{"compound": "chalcopyrite AgInS2", "space_group": "I-42d", "system": "Ti substitutional on Ag, 1 in 8", "method": "r2SCAN meta-GGA", "lattice constant a [Å]": 5.877, "lattice constant c [Å]": 11.49, "mean distance from the doped site to its 4 nearest neighbours [Å]": 2.461, "change in volume per atom [%]": 0.716}
{"compound": "americium iodide AmI2", "space_group": "P2_1/c", "system": "(001) facet, 7.6 Å film", "method": "r2SCAN+SOC", "largest spin moment on one atom [μB]": 6.726, "largest orbital moment on one atom, in size [μB]": 0.203}
{"compound": "intermetallic YFe3Ni2", "space_group": "P6/mmm", "system": "neutral Y vacancy, 36-atom cell", "method": "PBEsol+DMFT", "largest lasting moment of a d shell in the paramagnet [μB]": 2.138, "largest instantaneous moment of a d shell [μB]": 2.535}
{"compound": "intermetallic Mg2IrAl3", "space_group": "P6_3/mmc", "system": "(10-10) facet, 13.6 Å film", "method": "MS-PBEl", "theoretical band gap [eV]": 0.0}
{"compound": "IrCo", "space_group": "I41/amd", "system": "(001) surface, 5.6 Å film", "method": "r2SCAN meta-GGA", "net magnetic moment [μB/atom]": 1.3}
{"compound": "intermetallic Pd5AuCu2", "space_group": "I4/mmm", "system": "neutral interstitial N atom, 32-atom cell, from the pure elements", "method": "DFT (PBEsol)", "formation energy [eV]": 1.7}
{"compound": "ilmenite NiO3Ti", "space_group": "R-3", "experiment": "ordered moment = 2.25 μB (powder, for Ni, neutron diffraction)", "method": "DD-r2SCANH", "remark": "not the ground state", "theoretical widest gap near the Fermi level [eV]": 3.618, "theoretical gap between filled and empty levels [eV]": 3.618, "largest spin moment on one atom [μB]": 1.720}
{"compound": "potassium bromide KBr", "space_group": "R3m", "experiment": "KBr (rocksalt, Fm-3m): bulk modulus = 14.8 GPa (293 K)", "method": "r2SCAN meta-GGA", "bulk modulus [GPa]": 16}